* monoclinic Ba$_2$GaSe$_4$ (P2$_1$/c), structure relaxed with r2SCAN+rVV10: PBE0 calculated band gap 2.61 eV; vs lab value: band gap = 1.63 eV (UV/vis/NIR diffuse reflectance)
* orthorhombic Cs$_4$GeP$_4$Se$_{12}$ (Pca2$_1$): HSEsol volume 32.9 Å³/atom; vs lab value: volume = 32.01 Å³/atom (293 K, diffraction)
* dimorphite (tetraarsenic trisulfide): r2SCANh calculated band gap 2.97 eV
* rocksalt hafnium mononitride: PBEsol volume 11.4 Å³/atom; vs lab value: volume = 11.53 Å³/atom (diffraction)